Al₇AgLa₂ (P4mm, No. 99) / r2SCAN / volume per atom: 21.1 Å³ per atom
InPdSb (Fmmm, No. 69) / r2SCAN / volume per atom: 21.2 Å³ per atom
LiKSe (P6̄m2, No. 187) / BLYP / volume per atom: 27.5 Å³ per atom; vs experiment: LiKSe (P4/nmm): volume = 24.62 Å³/atom (diffraction)
PbSn₄Si₃ (R3m, No. 160) / PBEsol / volume per atom: 29.5 Å³ per atom
Ca2AuCu (P4/mmm) / optPBE-vdW / volume per atom: 23.4 Å³ per atom
Ti2MoZr6N3 (C2/m) / SOGGA11 / volume per atom: 17.0 Å³ per atom
YRbSTe (R3m, No. 160) / HISS / volume per atom: 31.9 Å³ per atom
MgAg₂GeS₂Se₂ (Fmm2, No. 42) / B1WC / volume per atom: 23.3 Å³ per atom
SrBaNa₂Sb₂ (P4̄m2, No. 115) / r2SCAN / volume per atom: 39.2 Å³ per atom
GaZn₂V (P4/mmm, No. 123) / PBEsol / volume per atom: 13.5 Å³ per atom
ZnMgSSe (R3m, No. 160), +3% biaxial strain parallel to (101̄0) / CHGNet 0.3.0 (machine-learned potential) / volume per atom: 23.9 Å³ per atom
TaGeSi (Fdd2, No. 43) / PET-OMAD-S (machine-learned potential) / volume per atom: 15.1 Å³ per atom
WTa (Fd3̄m, No. 227) / optPBE-vdW / volume per atom: 17.1 Å³ per atom
Sc₂O (Fddd, No. 70) / PBEsol / volume per atom: 15.1 Å³ per atom
Al₃WHf₂ (R3̄m, No. 166) / rMS-RPBEl / volume per atom: 17.5 Å³ per atom
Ca₃BaO₄ (Pm3̄m, No. 221) / rigid-ion Morse (force field) / volume per atom: 15.5 Å³ per atom